First-principles data

When hexagonal Zr4W3Mo5 (P-6m2, no. 187) is calculated with r²SCAN, the ΔEf is -0.10 eV/atom. We ran HSE on monoclinic HgZn15Ga2Al2S16Cl12 (P2, no. 3) and found that its computed band gap is 2.56 eV. We ran r²SCAN on MnO2 (Pbca) and found that its incompressibility is 217 GPa. When MnO2 (pyrolusite, P42/mnm) is measured, the bulk modulus is 260 GPa (isothermal). When Ba5Ru4O15 (R-3m) is calculated with r²SCAN, the calculated density is 6.26 g/cm³, the decomposition energy (negative if stable) is -9 meV atom⁻¹ and the crystal binding energy relative to isolated atoms is 5.32 eV/atom. When LaRu3Si2 (P6/mmm) is calculated with r²SCAN, the calculated density is 8.27 g/cm³, the decomposition energy (negative if stable) is 94 meV atom⁻¹, the crystal binding energy relative to isolated atoms is 6.05 eV/atom and the Fermi-level density of states is 0.26 per eV per atom. When orthorhombic CsMgAlH6 (Imma, no. 74) is calculated with HSE, the computed band gap is 4.62 eV. We ran r²SCAN on a wurtzite gallium(III) phosphide(10-10) slab (remark: on (10−10), nearest to Ga and P) and found that its energy barrier for dissociating gaseous H2 on the surface (r²SCAN) is 0.79 eV, its r2SCAN dissociative adsorption energy of H2 (adjacent fragments) is -0.21 eV and its H2 dissociation TS energy (r2SCAN) is 0.79 eV. We ran r²SCAN on a trigonal KVTeO6(11-24) slab (P-31c, no. 163) and found that its surface energy per unit area is 0.39 J/m^2. We ran r²SCAN+rVV10 on hexagonal La3BeSb5 (P63/mcm, no. 193) (no spin) and found that its ΔEf is -0.83 eV/atom. We ran r²SCAN on the point defect H_{i} in CaF2-type nickel disilicide (remark: in a cell of 12 atoms) and found that its interstitial hydrogen binding energy is -1.79 eV and its volume occupied by a single inserted H atom is 4.3 Å³. When monoclinic MgHgSc2S4Cl2 (C2/m, no. 12) is calculated with HSEsol, the computed Eg^dir is 3.25 eV, the computed band-gap energy (incl. SOC) is 2.89 eV, the calculated density is 3.35 g/cm³ and the decomposition energy (negative if stable) is 64 meV atom⁻¹. When orthorhombic ScHf4TaO12 (P21212, no. 18) is calculated with HSE, the calculated density is 8.66 g/cm³ and the decomposition energy (negative if stable) is 28 meV atom⁻¹. When monoclinic MgZnGaS3Cl (Pc, no. 7) is calculated with HSE, the computed band gap is 2.74 eV. We ran r²SCAN on orthorhombic ReCoB (Pnma, no. 62) and found that its cell volume per atom is 9.8 Å³/atom. Experimentally, it has a volume of 9.94 Å³/atom (diffraction). When Ba4GeSe2 (I-42d) (no spin) is calculated with r²SCAN, the cell volume per atom is 36.0 Å³/atom. We ran GGA-PBEsol on orthorhombic LiLaNi (Pnma, no. 62) and found that its calculated density is 5.79 g/cm³ and its Fermi-level density of states is 0.67 per eV per atom. We ran HSE on rhombohedral LiCaMg3N3 (R3m, no. 160) and found that its computed Eg^dir is 3.28 eV. When a trigonal K2Cd3Te4(02-21) slab (P-3m1, no. 164) is calculated with r²SCAN+rVV10, the surface energy per unit area is 0.29 J/m^2. We ran r²SCAN on monoclinic LiCe2Os3 (C2/m, no. 12) (remark: the magnetic order is undecided) and found that its net magnetization is 0.17 μB per atom. We ran r²SCAN+rVV10 on tetragonal Sr4ThO4N (I4/mmm, no. 139) and found that its cell volume per atom is 16.9 Å³/atom. We ran r²SCAN on SrRuO3 (C2/m) and found that its calculated density is 6.11 g/cm³, its decomposition energy (negative if stable) is 37 meV atom⁻¹, its crystal binding energy relative to isolated atoms is 5.34 eV/atom and its Fermi-level density of states is 0.22 per eV per atom. In the lab, SrRuO3 (orthorhombic, Pnma) shows a density of 6.484 g/cm³. We ran r²SCAN+U, scaled to measurement on MgAlO(BO3) (Pmc21) and found that its r2SCAN+U-derived photon energy of Mn(II) emission is 1.54 eV. We ran r²SCAN+rVV10 on hexagonal LiSnP (P63mc, no. 186) and found that its calculated density is 3.93 g/cm³, its decomposition energy (negative if stable) is 51 meV atom⁻¹ and its crystal binding energy relative to isolated atoms is 3.23 eV/atom. We ran HSE on tetragonal Bi2O2Se (bismuth oxyselenide) (I4/mmm, no. 139) and found that its computed Eg^dir is 2.19 eV. When monoclinic La2BC (C2/m, no. 12) is calculated with r²SCAN, the net magnetization is 0.00 μB per atom. When rhombohedral Hf3Si2N6 (R-3m, no. 166) is calculated with r²SCAN, the calculated density is 9.04 g/cm³, the decomposition energy (negative if stable) is 169 meV atom⁻¹, the crystal binding energy relative to isolated atoms is 6.67 eV/atom and the Fermi-level density of states is 0.17 per eV per atom. When YHf6Pt7Ge7 (R3) is calculated with r²SCAN, the net magnetization is 0.00 μB per atom. We ran r²SCAN on CuB2O4 (P21/c) and found that its computed Eg^dir is 1.79 eV. In experiments on CuB2O4 (tetragonal, I-42d), the band gap is 4.0 eV (single crystal, optical absorption). We ran r²SCAN on cubic Sc6Rh16Si7 (Fm-3m, no. 225) and found that its ΔEf is -1.01 eV/atom. We ran the study of adsorption in HSE06+D4 (starting from r²SCAN's structures) on a triclinic Hf10TaNbSi20As4(100) slab (P-1, no. 2) and found that its E_ads(H) from HSE06+D4 is -0.24 eV, its adsorption energy E_ads of OH calculated using HSE06 with the D4 dispersion correction is 0.34 eV and its E_ads(H) − E_ads(OH) (HSE06+D4) is -0.58 eV. We ran r²SCAN on monoclinic CrNb10VAsTe15 (Pm, no. 6) and found that its maximum magnetic moment on an individual atom is 2.96 Bohr magnetons, its saturation magnetization is 0.04 T, its absolute spin polarisation at the Fermi level is 8 % and its FM stabilisation energy against the most favourable competing order is -21 meV per magnetic atom. When monoclinic Cs3LuH6 (C2/m, no. 12) is calculated with HSE, the ΔEf is -0.32 eV/atom.